Computed values

PrFeSi2 (space group Cmcm) | r²SCAN | V/N 18.1 Å³ per atom [experiment: volume = 17.55 Å³/atom (diffraction)]
Ru₂HfLu (space group Fm-3m) | r²SCAN | V/N 17.4 Å³ per atom
SnUTe₄ (space group P2/m) | r2SCAN+rVV10 | V/N 35.0 Å³ per atom
Ce2Mo2C3 (space group C2/m) | r²SCAN | V/N 15.2 Å³ per atom
Cu₅ZrB₂ (space group Immm) | r²SCAN | V/N 11.3 Å³ per atom
BaSc₂Se₄O₁₂ (space group P-1) | r²SCAN | V/N 15.9 Å³ per atom
CuAl2-type FeGe₂ | r²SCAN | V/N 14.3 Å³ per atom
AgC₃O₃N₂H₃S (space group P2₁/c) | r2SCAN+D4 | V/N 10.7 Å³ per atom [experiment: volume = 11.23 Å³/atom (298 K, diffraction)]
TaTiSe (space group P4/nmm) | optB86b-vdW | V/N 18.3 Å³ per atom
ThRhAl (space group P-62m) | r²SCAN | V/N 20.5 Å³ per atom
VZrSi (space group P4/nmm) | r²SCAN | V/N 16.3 Å³ per atom [experiment: volume = 16.41 Å³/atom (diffraction)]
chalcopyrite SnBeP₂ | r2SCAN+rVV10 | V/N 19.7 Å³ per atom